{"formula": "BiIn2Sb", "sg": "I-42d", "xc": "r²SCAN+SOC", "computed band gap E_g [eV]": 0.00}
{"formula": "Mo2N", "sg": "P-31m", "case": "same cell size and shape as V2N", "xc": "SCAN+rVV10", "DOS near E_F (about ±0.2 eV) [states/eV per atom]": 0.550}
{"formula": "AlZr3", "sg": "P6_3/mmc", "xc": "DFT (PBEsol)", "DOS near E_F (about ±0.2 eV) [states/eV per atom]": 0.848}
{"formula": "KCuH2", "sg": "C2/m", "case": "+2% uniaxial strain along [001]", "xc": "RS-DDH", "computed direct gap E_g,dir [eV]": 3.252}
{"formula": "Li7TaO6", "sg": "R3", "case": "+1.2% biaxial strain in the (0001) plane", "xc": "DFT (LDA)", "V/N [Å^3/atom]": 9.1}
{"formula": "GaLu3N", "sg": "Pm-3m", "xc": "DFT (r2SCAN)", "density ρ [g cm⁻³]": 10.53, "mean nearest-neighbor separation [Å]": 2.479, "a [Å]": 4.579, "⟨d⟩ from the Lu site to its 2 NNs [Å]": 2.289}
{"formula": "CsRbLi2Hg2Se4", "sg": "Cmm2", "case": "on the lattice of CsRbLi2Hg2Te4", "xc": "DFT (r2SCAN)", "mean nearest-neighbor separation [Å]": 2.787, "⟨d⟩ from the Se site to its 3 NNs [Å]": 2.654}
{"formula": "AgPdPtS3", "sg": "C2/m", "xc": "hybrid DFT (HSE06)", "average nearest-neighbor distance around Pd (CN = 4) [Å]": 2.323, "average nearest-neighbor distance around Pt (CN = 4) [Å]": 2.358}
{"formula": "Ti2NbAu", "sg": "Fm-3m", "xc": "DFT (PBEsol)", "lowest optical phonon frequency at Γ (imaginary shown as negative) [1/cm]": 163.3, "electron MFP at 300 K [nm]": 9.694}
{"formula": "Be4S7SeZn4", "sg": "P3m1", "xc": "r²SCAN+SOC", "V/N [Å^3/atom]": 17.3}
{"formula": "As4Os", "sg": "C222_1", "xc": "DFT (r2SCAN)", "V/N [Å^3/atom]": 19.0}
{"formula": "ZrMoN2", "sg": "P-6", "xc": "PBEsol+DMFT", "computed band gap E_g [eV]": 0.00}
{"formula": "Cl4In3O4V", "sg": "Fmm2", "xc": "HSE06+D3(BJ)", "magnetic moment [μB per atom]": 0.17}
{"formula": "Cu2TaTi", "sg": "P-6m2", "xc": "hybrid DFT (HSE06)", "lowest optical phonon frequency at Γ (imaginary shown as negative) [1/cm]": 56.00}
{"formula": "ordered Ba0.75Ca0.25", "sg": "P4/mmm", "xc": "r²SCAN-L", "remark": "doubtful: it includes the strain energy of another functional's geometry", "ΔE_f [eV per atom]": 0.03}
{"formula": "Cd3PbSe4", "sg": "Pmmm", "xc": "PET-OMat-S (machine-learned potential)", "G_H [GPa]": 25.67, "Hill-averaged Young's modulus [GPa]": 66.56, "isotropic Poisson ratio (VRH)": 0.296, "longitudinal sound velocity v_l (polycrystalline) [km s⁻¹]": 3.547, "transverse sound velocity v_t of the polycrystalline aggregate [km s⁻¹]": 1.909, "Debye characteristic temperature from elastic data [K]": 216.0}
{"formula": "Ge4S2SeTe", "sg": "Cm", "case": "P = 2 GPa", "xc": "DFT (LDA)", "remark": "doubtful: the gap is so narrow that the bands may be crossed or inverted", "computed direct gap E_g,dir [eV]": 0.101}
{"formula": "In6N8SiZn", "sg": "P-42m", "xc": "PET-MAD-S 1.6 (machine-learned potential)", "V/N [Å^3/atom]": 14.1}
{"formula": "Br5K2P", "sg": "I4mm", "xc": "DFT (r2SCAN)", "remark": "without LO-TO splitting", "maximum zone-center phonon frequency (no LO-TO splitting) [1/cm]": 390}
{"formula": "Na2PbSnCl6", "sg": "R3", "xc": "hybrid DFT (HSE06)", "computed band gap E_g [eV]": 4.23}
{"formula": "Co2Sc3Sn", "sg": "P4/mmm", "xc": "DFT (PBEsol)", "DOS near E_F (about ±0.4 eV) [states/eV per atom]": 0.603, "degree of spin polarisation around E_F [%]": 4.62, "highest Γ-point phonon frequency of the simulation cell [1/cm]": 281.9, "maximum atom-resolved spin moment [μ_B]": 0.257}
{"formula": "La4Pd2Zn2BC", "sg": "I4/mmm", "case": "+2.4% uniaxial strain along [100]", "xc": "DFT (r2SCAN)", "V/N [Å^3/atom]": 23.5}
{"formula": "CaFeGe2Mn", "sg": "I-4m2", "xc": "DFT (r2SCAN)", "magnetic moment [μB per atom]": 1.19}
{"formula": "ordered BaTe0.25Se0.75", "sg": "R-3m", "xc": "DFT (LDA)", "direction-averaged hole mass m_h (harmonic mean) [m₀]": 0.528}
{"formula": "SeZn", "sg": "R3m", "lab value": "SeZn (zinc blende, F-43m): highest zone-centre phonon = 205 cm⁻¹ (powder, 300 K, Raman scattering)", "xc": "DFT (r2SCAN)", "remark": "without LO-TO splitting", "maximum zone-center phonon frequency (no LO-TO splitting) [1/cm]": 241}
{"formula": "IrO2", "sg": "P4_2/mnm", "lab value": "resistivity = 28 μΩ cm (rutile, single crystal, in the basal plane, 300 K, resistivity), resistivity = 49 μΩ cm (rutile, single crystal, along c, 300 K, resistivity)", "xc": "DFT (r2SCAN)", "phonon-limited basal-plane resistivity at 300 K [μΩ cm]": 7.357, "ρ_c (phonon-limited, 300 K) [μΩ cm]": 12.21, "λ": 0.166, "electron MFP at 300 K [nm]": 15.54}
{"formula": "Co2W", "sg": "Immm", "xc": "WC", "computed band gap E_g [eV]": 0.00}
{"formula": "AlCo2Ni", "sg": "P4/mmm", "xc": "WC", "magnetic moment [μB per atom]": 0.71}
{"formula": "Hf2RhAl3", "sg": "R-3m", "xc": "DFT (PBEsol)", "intrinsic resistivity at 300 K [μΩ cm]": 35.9}
{"formula": "As3Cd2CsMg2", "sg": "Pmmm", "xc": "HSEsol", "computed direct gap E_g,dir [eV]": 1.234}
{"formula": "HgScOSe", "sg": "C2/m", "xc": "TM", "V/N [Å^3/atom]": 18.6}
{"formula": "HgSSe4Zn4", "sg": "R3m", "xc": "MACE-MPA-0 (machine-learned potential)", "c44 [GPa]": 18.56, "isotropic Poisson ratio (VRH)": 0.318, "longitudinal sound velocity v_l (polycrystalline) [km s⁻¹]": 3.886, "transverse sound velocity v_t of the polycrystalline aggregate [km s⁻¹]": 2.007, "Debye characteristic temperature from elastic data [K]": 230.9}